Task: estimate the r²SCAN result for Zr4MoPd [P4/mmm].
Answer: formation energy -0.22 eV atom⁻¹

Task: estimate the SevenNet-l3i5 (machine-learned potential) result for Ga3 Rh1 Sr1 [I4mm, tetragonal].
Answer: mean atomic volume 21.2 Å³ per atom

Q: What does GW (G₀W₀@PBE) give for Rb3PSe4 [I-43m]?
A: The computed direct gap Eg,dir is 3.754 eV.

Task: estimate the PBEsol result for As4 Ba3 Pd1 [Immm, orthorhombic] (remark: without LO-TO splitting).
Answer: ω_max(Γ) 233 cm-1

Q: What does r²SCAN give for NiAs-type AlP (2 GPa)?
A: The mean atomic volume is 15.7 Å³ per atom.

Q: What does HSE06 give for Al1 Ga2 Hf1 [I4/mmm, tetragonal] (at the lattice parameters of TaGa2Al)?
A: The computed energy gap is 0.00 eV.

Task: estimate the r2SCAN+D3(BJ) result for Ag1 Au1 S1 [P21/m, monoclinic] (biaxial ε∥ = +2%, (100) plane).
Answer: cell length a 4.051 Å, b-axis lattice constant 6.077 Å, c-axis length 5.865 Å, density 8.448 g/cm³, mean nearest-neighbour distance 2.400 Å and minimum distance from Ag to its nearest neighbors 2.526 Å
Experimentally, unstrained Ag1 Au1 S1 (petrovskaite) has a density of 9.44 g/cm³ (X-ray density).

Q: What does rev-vdW-DF2 give for 1T-HfTe2 [P-3m1]?
A: The density of electronic states g(E) within roughly 0.2 eV on either side of the Fermi level is 0.212 states/eV per atom and the mean magnitude of the group velocity on the Fermi surface is 3.928 10⁵ m/s.

Task: estimate the WC result for Au3 Ca2 Sr1 [P4/mmm, tetragonal] (at the lattice parameters of SrCa2Zn3).
Answer: density of electronic states g(E) within roughly 0.2 eV on either side of the Fermi level 0.696 states/eV per atom

Task: estimate the PBEsol result for As2 Cd1 Ge1 In2 Sb2 [Fmm2, orthorhombic].
Answer: computed energy gap 0.00 eV

Q: What does PET-MAD-S 1.6 (machine-learned potential) give for As3 Cd2 Ge2 P1 [C2, monoclinic]?
A: The mean atomic volume is 24.5 Å³ per atom.

Task: estimate the r²SCAN result for Al4 C2 Mn1 Re3 Y2 [Fmmm, orthorhombic].
Answer: mean atomic volume 15.7 Å³ per atom

Q: What does HSE06 give for Ag1 Au1 In1 Pd1 [Pmmm, orthorhombic] (at the lattice parameters of PdAuCuIn)?
A: The computed energy gap is 0.00 eV.

Task: estimate the LDA result for Cr1 Ti2 [Cmcm, orthorhombic] (under uniaxial strain of +2.4% in the [010] direction).
Answer: density of electronic states g(E) within roughly 0.2 eV on either side of the Fermi level 1.542 states/eV per atom

Task: estimate the HSE06+BSE result for δ-TaNO (biaxial ε∥ = -1.5%, (001) plane).
Answer: refractive index at λ = 589 nm from the Bethe–Salpeter equation 2.788

Q: What does PBEsol give for Si1 Zn2 [Fm-3m, cubic] (biaxial ε∥ = -2%, (001) plane) (remark: without LO-TO splitting)?
A: The ω_max(Γ) is 266 cm-1.

Task: estimate the PET-OMat-S (machine-learned potential) result for CsK2Cu3As2 [R-3m].
Answer: Voigt–Reuss–Hill shear modulus 11.03 GPa, E_Hill 28.54 GPa, elastic constant C11 35.75 GPa, elastic constant C12 13.35 GPa, elastic constant C13 18.22 GPa and elastic constant C33 37.69 GPa

Q: What does r²SCAN give for In1 Nb3 [Pm-3n, cubic] (biaxial ε∥ = -0.5%, (110) plane)?
A: The mean atomic volume is 18.7 Å³ per atom.
In experiments on unstrained In1 Nb3 (Pm-3n), the volume is 18.64 Å³/atom (diffraction).

Q: What does PBEsol give for Mo1 N3 Sc1 [Ama2, orthorhombic] ((100) in-plane biaxial strain of +4.5%, no out-of-plane cell relaxation)?
A: The strain energy per atom is 39.59 meV/atom and the mean in-plane stress (negative in compression) is 9.512 GPa.

Q: What does rigid-ion Morse (force field) give for Ba2 O6 Ti1 Zr1 [Fm-3m, cubic] (under uniaxial strain of +1.5% in the [111] direction)?
A: The mean atomic volume is 13.8 Å³ per atom.

Task: estimate the PET-OMAD-S (machine-learned potential) result for Ag4 Nb1 [I4/m, tetragonal] ((001) in-plane biaxial strain of -3%, no out-of-plane cell relaxation) (remark: without LO-TO splitting).
Answer: ω_max(Γ) 214 cm-1

Task: estimate the PET-MAD-S 1.6 (machine-learned potential) result for Mg1 O1 [Fm-3m, cubic].
Answer: isotropic average of the lattice thermal conductivity tensor at 300 K 53.37 W/m-K and isotopically pure lattice thermal conductivity κ_pure at 300 K, averaged over x, y and z 61.85 W/m-K
In the lab, it shows a thermal conductivity of 34.3 W/(m K) (298 K).

Task: estimate the PBEsol result for Cu2 Mg1 S2 Se2 Si1 [Fmm2, orthorhombic].
Answer: speed of sound (shear waves, polycrystal) 2.521 km s⁻¹ and θD^el 311.3 K

Q: What does PBEsol give for O6 P1 Sc1 Sr2 [Fm-3m, cubic]?
A: The mean atomic volume is 11.0 Å³ per atom.